Crystal  Symmetry  System  Functional  Remark  Volume per atom [A^3/atom]  measured
WPbCaO₆  P312  -  r2SCAN+rVV10  -  14  -
Pd₂InAu  P4/mmm  -  r²SCAN  -  17  -
Al₃NiTi₂  R-3m  -  GGA-PBEsol  -  15  -
ordered Mg₀.₅Hg₀.₅S  P-4m2  [100] axis strained uniaxially by -2%  WC  -  24  -
HfZnIn2  P4/mmm  -  HSE  -  20  -
Rb2Sc2F4Br3Cl  I4mm  -3% biaxial strain in the (001) plane  r²SCAN  -  24  -
POF  P2₁  -  HSE06+D3(BJ)  -  16  -
orthorhombic MgLiN  -  -  r²SCAN  -  10  -
MgCrO4  Cmcm  -  r²SCAN  -  12  volume = 11.78 Å³/atom (diffraction)
InScGd₂O  P4/mmm  -  BEEF-vdW  not the ground state  22  -
Mg2PdAuAl  C2/c  -  EAM (force field)  doubtful: it relaxed to a cell whose proportions differ from the given one's by over 8%  20  -
Pd2InF8  C2/m  -0.5% uniaxial strain along [010]  DFT-LDA  -  12  -
Sn4SiGe3  R3m  -  GGA-PBEsol  -  28  -
ZnTe  F-43m  -  r²SCAN  -  29  volume = 28.22 Å³/atom (diffraction)
ordered Ge₀.₃Si₀.₇  I-4m2  -  HSE  -  21  -
RuLaBa₂O₆  P-1  external pressure of 16 GPa  PET-OMat-S (machine-learned potential)  not the ground state  14  RuLaBa2O6 (P-1) at ambient pressure: volume = 15.59 Å³/atom (diffraction)
Cd2SnS2Te  P3m1  -  GGA-PBEsol  -  31  -
Sn₂Al₂Se₃S  Fmm2  -  MACE-MPA-0 (machine-learned potential)  -  26  -
kesterite ZnCu₂GeS₄  -  -  rev-vdW-DF2  -  19  -
Ni₄N  Pm-3m  -  DFT-LDA  -  10  -
Pt7Cu  Fm-3m  -  PET-OMat-S (machine-learned potential)  -  15  volume = 14.77 Å³/atom (diffraction)
PN  P1  -  rev-vdW-DF2  -  21  -
Ba3Mg3Pd3Zn2Cd  Cm  -  HSE  -  28  -
SnCdLi₂Br₆  R3  -  PET-MAD-S 1.6 (machine-learned potential)  -  28  -